Calculated properties

Pt2Ge2TeSe (P2_1), ε = +2% along [010], all other strain components zero by rMS-RPBEl (remark: doubtful: the gap is so narrow that the bands may be crossed or inverted) => calculated lowest direct band-gap energy E_dir 0.703 eV
GaAlAg2Se4 (I-4), +0.8% (001) biaxial strain by HSE06@PBE => calculated lowest direct band-gap energy E_dir 1.768 eV
LuLaO3 (P3m1), -1.6% (11-20) biaxial strain by HSE06@PBE => calculated lowest direct band-gap energy E_dir 6.157 eV; vs measured: unstrained LuLaO3 (perovskite, Pnma): optical gap 5.6 eV
La2C2As4ClF (Pm) by GGA-PBEsol (remark: doubtful: the gap is so narrow that the bands may be crossed or inverted) => calculated lowest direct band-gap energy E_dir 0.450 eV
C4H6N2S2Pb (Pmmn) by r²SCAN+rVV10+SOC => calculated lowest direct band-gap energy E_dir 3.293 eV
C6F4I2 (P2_1/c), under 0.5 GPa pressure by HSE06+D3 => calculated lowest direct band-gap energy E_dir 4.028 eV
Sr2ZnO3 (P-3m1) by WC => calculated lowest direct band-gap energy E_dir 2.543 eV
C4H6 (C2/m), -1.5% biaxial strain in the (001) plane by HISS => calculated lowest direct band-gap energy E_dir 6.801 eV
BiAlO3 (C2/m) by mBJ => calculated lowest direct band-gap energy E_dir 4.053 eV
K3SbO4 (P-43n), lattice fixed to that of Ag3SbO4 by vdW-DF-cx => calculated lowest direct band-gap energy E_dir 3.369 eV
C8H12S4 (P-1) by DD-RSH-CAM => calculated lowest direct band-gap energy E_dir 4.492 eV
Zn4SSe2Te (Pmm2), under 2 GPa pressure by LDA => calculated lowest direct band-gap energy E_dir 1.101 eV
Zn3Be2S4Te (R3m) by GGA-PBEsol => calculated lowest direct band-gap energy E_dir 1.382 eV
rhombohedral S (R-3), +2.25% biaxial (0001) strain at constant perpendicular cell length by DSH => calculated lowest direct band-gap energy E_dir 4.516 eV
monoclinic Cu2SiS3 (Cc), at 10 GPa by r²SCAN => calculated lowest direct band-gap energy E_dir 1.899 eV; vs measured: Cu2SiS3 (Cc) at ambient pressure: band gap 2.56 eV (powder)
wurtzite LiBr (P63mc), at 3 GPa by r²SCAN => calculated lowest direct band-gap energy E_dir 5.926 eV; vs measured: LiBr (NaCl structure, Fm-3m) at ambient pressure: band gap 7.6 eV
YBO2Se (Cmc2_1), ε = +2.4% along [010], all other strain components zero by SG4 => calculated lowest direct band-gap energy E_dir 2.774 eV
C4F6 (R-3m), +3% (0001) biaxial strain by r²SCAN => calculated lowest direct band-gap energy E_dir 6.601 eV
SO3 (P-42_1c), under 4 GPa pressure by rev-vdW-DF2 => calculated lowest direct band-gap energy E_dir 5.238 eV
MgCa4Te5 (R-3m) by GW (G0W0@PBE) => calculated lowest direct band-gap energy E_dir 3.523 eV
Al8C2S7O (Cm), +1.5% (010) biaxial strain by DD-RSH-CAM => calculated lowest direct band-gap energy E_dir 3.514 eV
Zn2Si2PSb2As (C2), +1.5% biaxial strain in the (001) plane by HSE => calculated lowest direct band-gap energy E_dir 0.989 eV, energy relative to the unstrained structure 4.081 meV per atom, average in-plane normal stress (+ tensile, − compressive) 1.897 GPa
FeS (P63/mmc) by HSE (remark: doubtful) => calculated lowest direct band-gap energy E_dir 1.061 eV; vs measured: FeS (P-62c): band gap 0.1 eV (p-type)
HfAgCuRb2Te4 (C222), under 2 GPa pressure by SCAN0 => calculated lowest direct band-gap energy E_dir 3.144 eV